DFT results

Os2 Pu1 (space group Fd-3m, cubic) was studied in DFT-PBEsol, where its average volume per atom equals 17.4 Å3/atom. Measurements on Os2 Pu1 (Fd-3m) find a volume of 17.79 Å³/atom (diffraction).
Within DFT-PBEsol, Ga2 Te5 (space group I4/m, tetragonal) (under uniaxial strain of +2% in the [100] direction) is found to have a ΔE vs. the undeformed cell of 1.483 meV per atom and a uniaxial stress σ (positive in tension) of 0.834 GPa.
Pb3 Se4 Sn1 (space group Cmmm, orthorhombic) was studied in GFN1-xTB (tight binding), where its bulk elastic modulus equals 99 GPa.
Al1 Ni2 (space group I4/mcm, tetragonal) was studied in RPA@r2SCAN, where its formation energy from the elements equals -0.15 eV atom⁻¹.